First-principles data

DFT (r2SCAN) gives BaCo2Al9 [P6/mmm] a formation energy of -0.42 eV per atom.
rev-vdW-DF2 gives Bi4GeTe7 [P-3m1] a mass density of 7.45 g cm⁻³ and an E_hull (compound itself excluded from the hull) of 2 meV/atom. Experimentally, it has a density of 7.61 g/cm³ (hexagonal).
r2SCAN+rVV10 gives Ba3AlP3 [No. 64] a V/N of 30.2 Å^3/atom. Experiment gives it a volume of 30.23 Å³/atom (200 K, diffraction).
hybrid DFT (HSE06) predicts that CaMg3Te4 [Pmn21] has a calculated band gap Eg of 3.25 eV.